{"compound": "ZnCd2C3N6", "space_group": "C2/m", "method": "r²SCAN+D3(BJ)-ATM", "remark": "without LO-TO splitting", "highest optical phonon frequency at Γ [cm-1]": 2056}
{"compound": "Cd2PbSTe2", "space_group": "#156", "system": "same cell size and shape as Cd2HgSTe2", "method": "hybrid DFT (HSE06)", "calculated band-gap energy [eV]": 1.36}
{"compound": "titanium rhodium nickel boride TiRh2NiB", "space_group": "#123", "method": "hybrid DFT (HSE06)", "calculated band-gap energy [eV]": 0.00}
{"compound": "sodium bismuth titanate", "space_group": "#146", "system": "same cell size and shape as NaBiHf2O6", "method": "MGGAC", "calculated minimum direct band gap [eV]": 3.463, "lab value": "unstrained NaBiTi2O6 (alloy, R3c): band gap 3.26 eV (diffuse reflectance)"}
{"compound": "CdHg3Te4", "space_group": "R3m", "system": "at 0.5 GPa", "method": "HISS", "calculated band-gap energy [eV]": 0.58}
{"compound": "tetragonal CsAgCl2", "method": "WC", "remark": "doubtful: it includes the strain energy of another functional's geometry", "ΔE_f [eV per atom]": -1.24}
{"compound": "indium arsenate", "space_group": "#88", "method": "AK13", "electron band mass [m_0]": 0.28}
{"compound": "ZrAg2In", "space_group": "F-43m", "method": "DFT-PBEsol", "mean atomic volume [Å^3/atom]": 18.9}
{"compound": "VWPd2", "space_group": "Cmmm", "method": "SevenNet-0 (machine-learned potential)", "remark": "without LO-TO splitting", "highest optical phonon frequency at Γ [cm-1]": 215}
{"compound": "strontium zirconium aluminum oxide Sr2ZrAlO6", "space_group": "#225", "method": "DFT (r2SCAN)", "Hill-averaged Poisson ratio": 0.266, "polycrystalline P-wave velocity [km/s]": 7.474, "transverse acoustic velocity v_T in polycrystalline form [km/s]": 4.219, "Debye characteristic temperature from elastic data [K]": 602.2}
{"compound": "sodium lithium rhodium hydride Na2LiRhH6", "space_group": "#164", "system": "biaxial ε_∥ = -0.8%, (0001) plane", "method": "DFT (r2SCAN)", "mean atomic volume [Å^3/atom]": 11.3}
{"compound": "Ga3B2As5", "space_group": "#44", "method": "PET-OMat-S+D3(BJ) (machine-learned potential)", "mean atomic volume [Å^3/atom]": 18.8}
{"compound": "Fr3HF2", "space_group": "P-3m1", "method": "DFT-PBEsol", "static dielectric constant": 11.3}
{"compound": "Ba2LaZrO6", "space_group": "C2/m", "system": "at 12 GPa", "method": "DFT (r2SCAN)", "unit-cell parameter a [angstrom]": 10.36, "b [angstrom]": 5.941, "unit-cell parameter c [angstrom]": 6.125, "theoretical density [g/cm3]": 6.493, "mean nearest-neighbour (NN) spacing [angstrom]": 2.184, "minimum first-shell distance around Zr [angstrom]": 2.056}
{"compound": "vanadium gold tin carbide V4AuSnC2", "space_group": "#187", "method": "PET-OMAD-S (machine-learned potential)", "C44 [GPa]": 78.83, "Hill-averaged Poisson ratio": 0.304, "polycrystalline P-wave velocity [km/s]": 5.598, "transverse acoustic velocity v_T in polycrystalline form [km/s]": 2.968, "Debye characteristic temperature from elastic data [K]": 425.0}
{"compound": "Ga2Al3P4As", "space_group": "#44", "system": "8 GPa", "method": "PET-OMAD-S (machine-learned potential)", "mean atomic volume [Å^3/atom]": 19.1}